Calculated properties

* rhombohedral Bi1 Ca2 Nb1 O6 [R-3]: SCAN theoretical energy gap 2.4 eV
* ScReNi4 [F-43m]: MACE-MPA-0 (machine-learned potential) lowest zone-center optical phonon frequency (negative if imaginary) 33.32 cm⁻¹
* RhCo2Al4 [R-3m]: DFT-PBEsol atomic volume 13 Å^3/atom
* cubic Co3 Nb1 S4 [P-43m]: DFT-PBEsol (remark: not the ground state; doubtful: the run may have ended in a false, metastable or unconverged electronic or spin state) lowest zone-center optical phonon frequency (negative if imaginary) 106.3 cm⁻¹
* Ta3W2Ti [P4/mmm]: EAM (force field) atomic volume 17 Å^3/atom
* triclinic In1 P1 S3 Se1 [P1]: DFT-PBEsol reciprocal of the direction-averaged inverse hole effective mass 0.716 m0, Voigt–Reuss–Hill shear modulus 11.92 GPa, VRH Young's modulus 29.91 GPa, Poisson's ratio (Voigt–Reuss–Hill average) 0.255, aggregate compressional wave velocity V_P 3.178 km/s
* tetragonal Ag1 Al1 Ni2 O4 [I-42m]: HLE16 highest spin moment of any atom 1.432 μ_B
* Ga3B4P7 [R3m]: DFT-r2SCAN mass density 3.667 g cm⁻³, average nearest-neighbor distance 2.062 Å, unit-cell edge length a 3.480 Å, lattice constant c 60.80 Å, mean P-site bond distance (CN = 4) 2.150 Å
* cubic Sn1 Ti6 Zn1 [Pm-3]: DFT-HSE06 lowest zone-center optical phonon frequency (negative if imaginary) 117.1 cm⁻¹
* trigonal As2 Ca1 Mg2 O8 [P-3]: DFT-HSE06 lowest zone-center optical phonon frequency (negative if imaginary) 86.29 cm⁻¹
* tetragonal Br3 K2 Na1 [I4/mmm]: TM reciprocal of the direction-averaged inverse hole effective mass 1.412 m0
* triclinic ordered AgAlSeTe0.5S0.5 [P1], at 4 GPa: CAM-B3LYP theoretical energy gap 5.1 eV
* tetragonal Ag1 Ga1 V1 [P4/nmm]: PET-MAD-S 1.6 (machine-learned potential) (remark: without LO-TO splitting) ω_max(Γ) 310 cm⁻¹
* SnGe3Si6 [R3m], +2.4% biaxial strain in the (0001) plane: DFT-PBEsol lowest zone-center optical phonon frequency (negative if imaginary) 47.09 cm⁻¹
* tetragonal Ge7 Pb1 [I-42m]: GFN1-xTB (tight binding) (remark: without LO-TO splitting) ω_max(Γ) 218 cm⁻¹
* cubic Ag4 Bi1 Sn1 [F-43m]: DFT-r2SCAN ΔE_f 0.1 eV per atom
* Zr2W2C3 [Imm2]: DFT-PBEsol Debye temperature from elastic wave velocities 528.9 K
* trigonal Be3 Cd1 Te6 Zn2 [P3m1]: PET-OMat-S (machine-learned potential) Voigt–Reuss–Hill shear modulus 23.92 GPa, VRH Young's modulus 61.25 GPa, elastic modulus C11 77.44 GPa, elastic modulus C12 31.31 GPa, elastic modulus C13 24.10 GPa, elastic modulus C33 106.5 GPa
* rhombohedral ordered Mg0.2Cd0.2Zn0.6Te [R3m]: DFT-PBEsol (remark: doubtful) mean high-frequency relative permittivity 8.284, static refractive index n(0) averaged over directions 2.878
* rhombohedral Bi1 Na1 Se2 [R-3m]: r2SCAN50 atomic volume 26 Å^3/atom
* zinc-blende AlAs, at 3 GPa: DFT-PBEsol atomic volume 22 Å^3/atom; vs lab value: AlAs (F-43m) at ambient pressure: volume 22.67 Å³/atom (diffraction)
* AgBa2TlI6 [R3]: PET-MAD-S 1.6 (machine-learned potential) (remark: without LO-TO splitting) ω_max(Γ) 104 cm⁻¹
* Ti2PtRuSi2 [Pmn21]: MACE-MPA-0 (machine-learned potential) B_0 193 GPa
* trigonal Ca2 F6 Sr1 [P-31m]: evGW0@r2SCAN theoretical E_g^dir 10.94 eV
* rhombohedral ordered Mg0.2Cd0.2Zn0.6S [R3m], +2% equibiaxial strain in (0001): DFT-PBEsol atomic volume 21 Å^3/atom
* tetragonal Ni1 Ti2 [I4/mmm], -1.2% equibiaxial strain in (001): PET-OMAD-S (machine-learned potential) (remark: without LO-TO splitting) ω_max(Γ) 316 cm⁻¹
* rhombohedral ordered In0.6Ga0.4P0.8Sb0.2 [R3m], +0.8% equibiaxial strain in (0001): DFT-r2SCAN energy relative to the unstrained structure 1.357 meV per atom, direction-averaged in-plane stress σ_ip (positive for tension) 1.063 GPa
* rhombohedral ordered IrAsTe0.25Se0.75 [R3]: PET-OMAD-S (machine-learned potential) atomic volume 18 Å^3/atom
* Zr3Ti3MgSe2 [P-62m]: r2SCAN+rVV10 atomic volume 18 Å^3/atom
* tetragonal Hf2 Mg2 Ti1 [I4/mmm]: DFT-r2SCAN unit-cell edge length a 3.020 Å, lattice constant c 23.30 Å, mass density 7.090 g cm⁻³, average nearest-neighbor distance 2.995 Å
* InAl2As3 [I-4m2], on the lattice of InAl2P3: DFT-PBEsol lowest zone-center optical phonon frequency (negative if imaginary) 41.86 cm⁻¹
* tetragonal Ni1 Y2 Zn1 [P4/mmm]: HISS theoretical energy gap 0.0 eV